DFT results

compound  space group  system  experiment  theory  volume per atom [Å^3/atom]
cubic AlF3  #221  under biaxial strain of +2% in the (001) plane  unstrained AlF3 (R-3c): volume = 10.92 Å³/atom (diffraction)  DFT (r2SCAN)  12.0